{"formula": "hexagonal Na₂NiCuAs₂", "sg": "P6̄m2, hexagonal", "xc": "hybrid DFT (HSE06)", "ΔE_f [eV per atom]": -0.20}
{"formula": "orthorhombic gallium(III) selenide", "xc": "hybrid DFT (HSE06)", "ΔE_f [eV per atom]": -0.69, "experimental value": "Ga2Se3 (phase not stated): formation enthalpy = -406 kJ/mol (298 K, emf cell)"}
{"formula": "monoclinic NaLiTi₂S₄", "sg": "P2₁/m, monoclinic", "case": "2 + 2 superlattice", "xc": "DFT (r2SCAN)", "ΔE_f [eV per atom]": -1.61}
{"formula": "orthorhombic HfTiNb₄", "sg": "Amm2, orthorhombic", "case": "1 + 1 superlattice", "xc": "DFT (r2SCAN)", "ΔE_f [eV per atom]": 0.07}
{"formula": "A15 Cr3Rh", "sg": "Pm-3n", "xc": "MS0", "ΔE_f [eV per atom]": 0.28}
{"formula": "Pd4NiCu3", "sg": "P4/mmm", "xc": "hybrid DFT (HSE06)", "remark": "doubtful: it includes the strain energy of another functional's geometry", "ΔE_f [eV per atom]": -0.22}
{"formula": "tetragonal Mg₂Ag₂AsP", "sg": "P4/nmm, tetragonal", "case": "4 + 4 superlattice", "xc": "PET-OMAD-S (machine-learned potential)", "ΔE_f [eV per atom]": -0.31}
{"formula": "FeCo2Ga", "sg": "Fm-3m", "xc": "DFT (PBEsol)", "ΔE_f [eV per atom]": -0.25, "experimental value": "formation enthalpy = -103.2 kJ/mol (powder, 298 K, high-temperature direct synthesis calorimetry)"}
{"formula": "cubic TiMnCoGa", "sg": "F4̄3m, cubic", "xc": "mBEEF", "remark": "doubtful: it includes the strain energy of another functional's geometry", "ΔE_f [eV per atom]": -0.31}
{"formula": "lautite (CuAsS)", "xc": "DFT (r2SCAN)", "ΔE_f [eV per atom]": -0.25, "experimental value": "formation enthalpy = -0.222 eV per atom (at 298 K, by electromotive force measurements)"}
{"formula": "triclinic Zn₂Pb₂PBi₂Sb", "sg": "P1, triclinic", "xc": "PET-OMat-S (machine-learned potential)", "ΔE_f [eV per atom]": 0.09}
{"formula": "FeCoC", "sg": "P21212", "case": "2 + 2 superlattice", "xc": "PET-OMat-S (machine-learned potential)", "ΔE_f [eV per atom]": 0.05}
{"formula": "tetragonal Fe₃Pd₄Ni", "sg": "I4/mmm, tetragonal", "xc": "hybrid DFT (HSE06)", "remark": "doubtful: it includes the strain energy of another functional's geometry", "ΔE_f [eV per atom]": -0.32}
{"formula": "hexagonal Ti₄SnSb", "sg": "P6̄m2, hexagonal", "case": "1 + 1 superlattice", "xc": "SevenNet-0 (machine-learned potential)", "ΔE_f [eV per atom]": -0.45}
{"formula": "ScCoBC", "sg": "Pmm2", "case": "2 + 2 superlattice", "xc": "DFT (PBEsol)", "ΔE_f [eV per atom]": -0.35}
{"formula": "rhombohedral Ti₂Al₂N", "sg": "R3̄m, rhombohedral", "xc": "DFT (PBEsol)", "ΔE_f [eV per atom]": -0.97}
{"formula": "hexagonal Ti₂Ir₂SiGe", "sg": "P6̄m2, hexagonal", "xc": "r2SCAN+SOC", "ΔE_f [eV per atom]": -0.83}
{"formula": "Co2Al2SiGe", "sg": "P4/nmm", "case": "2 + 2 superlattice", "xc": "PET-OMat-S (machine-learned potential)", "ΔE_f [eV per atom]": -0.40}
{"formula": "hexagonal ZrCuGa", "sg": "P6₃/mmc, hexagonal", "xc": "DFT (r2SCAN)", "ΔE_f [eV per atom]": -0.49}
{"formula": "tetragonal Y₄Ru₂Zn₂BC", "sg": "P4/mmm, tetragonal", "case": "1 + 1 superlattice", "xc": "hybrid DFT (HSE06)", "remark": "doubtful: it includes the strain energy of another functional's geometry", "ΔE_f [eV per atom]": -0.44}
{"formula": "tetragonal Sc₂Ni₈ZnAu", "sg": "P4̄m2, tetragonal", "case": "1 + 1 superlattice", "xc": "DFT (r2SCAN)", "ΔE_f [eV per atom]": -0.39}
{"formula": "rhombohedral Hf₂Zr₂CuZnGa₂", "sg": "R3̄m, rhombohedral", "case": "2 + 2 superlattice", "xc": "optB88-vdW", "remark": "doubtful: it includes the strain energy of another functional's geometry", "ΔE_f [eV per atom]": -0.29}
{"formula": "hexagonal TiNiIn", "sg": "P6₃/mmc, hexagonal", "xc": "DFT (r2SCAN)", "ΔE_f [eV per atom]": -0.28}